Calculated properties

cubic Mg2AgZn (space group Fm-3m) by DFT-PBE → elastic constant C44 47.00 GPa, isotropic Poisson ratio (VRH) 0.322
rhombohedral VNbCSi (space group R3m) by MACE-MPA-0 (machine-learned potential) (remark: without LO-TO splitting) → highest phonon wavenumber at q = 0 (without LO–TO splitting) 520 cm^-1
orthorhombic ordered Ta0.2Nb0.8P (space group Amm2) by PET-OMat-S (machine-learned potential) → volume per atom 16 Å^3/atom
Sn3Si4Ge7 (space group R3m), +1.6% biaxial strain in the (0001) plane by PET-MAD-S 1.6 (machine-learned potential) → volume per atom 25 Å^3/atom
ScSi2TaO8 (space group I-4m2), -1% uniaxial strain along [001] by DFT-PBE → strain averaged over the two transverse directions 0.302 %
ordered SnS1.25Se0.75, nanosheet by MS2 (remark: doubtful) → electron affinity (EA) 5.0 eV
HAuO2 (space group Pmn21) by DFT-PBE (remark: without LO-TO splitting) → highest phonon wavenumber at q = 0 (without LO–TO splitting) 1728 cm^-1
AlN (aluminum nitride), ε_biax = -0.8% in the (10-10) plane by MEAM (force field) → E_strained − E_unstrained 1.250 meV atom⁻¹, average in-plane stress (tensile positive) -2.397 GPa
TiGeSi (space group Fdd2), +1.2% shear strain between [100] and [001] by PW91 → electronic DOS in a window of about ±0.2 eV centered on the Fermi energy 0.346 states/eV per atom
trigonal SnWS3Se (space group P3m1) by HSE03 → calculated band gap E_g 0.2 eV
monoclinic ordered In0.5Ga0.5TlSe2 (space group P2/m), ε_biax = +1% in the (001) plane by PET-OMAD-S (machine-learned potential) → volume per atom 25 Å^3/atom
monoclinic TaSnSe4 (space group P2/m) by rev-vdW-DF2 → wavenumber of the lowest-lying optical phonon at the Brillouin zone centre (negative if imaginary) -87.80 cm^-1
rhombohedral NiCu4 (space group R-3m) by MEAM (force field) (remark: without LO-TO splitting) → highest phonon wavenumber at q = 0 (without LO–TO splitting) 250 cm^-1
tetragonal Sr2HfNbO6 (space group P4/mmm), at a pressure of 3 GPa by DFT-PBEsol → volume per atom 13 Å^3/atom
monoclinic IrRh2Co3 (space group Cm) by DFT-PBEsol → electronic DOS in a window of about ±0.2 eV centered on the Fermi energy 1.347 states/eV per atom, spin polarization around the Fermi energy 8.82 %, largest on-site spin moment 1.620 Bohr magnetons
rock-salt niobium carbide (space group Fm-3m) by DFT-PBEsol → elastic constant C44 181.7 GPa, isotropic Poisson ratio (VRH) 0.219, polycrystalline longitudinal sound velocity 8.837 km s⁻¹, transverse elastic wave velocity in the polycrystal 5.300 km s⁻¹, θ_D from elastic constants 784.8 K [experiment: C44 150 GPa (rock salt, single crystal), Poisson's ratio 0.227, Debye temperature 790 K (calorimetric, T³ term of the low-temperature heat capacity)]
monoclinic ordered W0.5Mo0.5SSe (space group Cm) by r2SCAN+D3(BJ) → lattice parameter a 12.88 angstrom, unit-cell edge length b 3.236 angstrom, c 11.20 angstrom, volumetric mass density 7.217 g/cm^3, mean nearest-neighbour (NN) spacing 2.441 angstrom, lattice angle β of the conventional cell 98.42 degrees
CuPAsI (space group Pmm2) by r2SCAN+rVV10 → electronic DOS in a window of about ±0.2 eV centered on the Fermi energy 0.353 states/eV per atom, avg. Fermi velocity v_F 7.478 10⁵ m/s
cubic Ti4Co7Al6 (space group Im-3m) by AM05 (remark: doubtful: it includes the strain energy of another functional's geometry) → enthalpy of formation -0.4 eV atom⁻¹
hexagonal TiAl (titanium aluminide) (space group P-6m2) by DFT-PBE → volume per atom 17 Å^3/atom
trigonal Sn3C3Si2 (space group P3m1) by DFT-PBE → electronic DOS in a window of about ±0.2 eV centered on the Fermi energy 0.284 states/eV per atom
orthorhombic WMo2Si6 (space group C222), ε_biax = -3% in the (001) plane by DFT-PBEsol (remark: doubtful: the gap is so narrow that the bands may be crossed or inverted) → calculated band gap E_g 0.1 eV
orthorhombic Nb2CuAl (space group Pmmm) by DFT-r2SCAN → wavenumber of the lowest-lying optical phonon at the Brillouin zone centre (negative if imaginary) 114.5 cm^-1
TaWCo6 (space group P4/mmm), -0.8% biaxial strain in the (001) plane by EAM (force field) → E_strained − E_unstrained 0.336 meV atom⁻¹, average in-plane stress (tensile positive) -0.594 GPa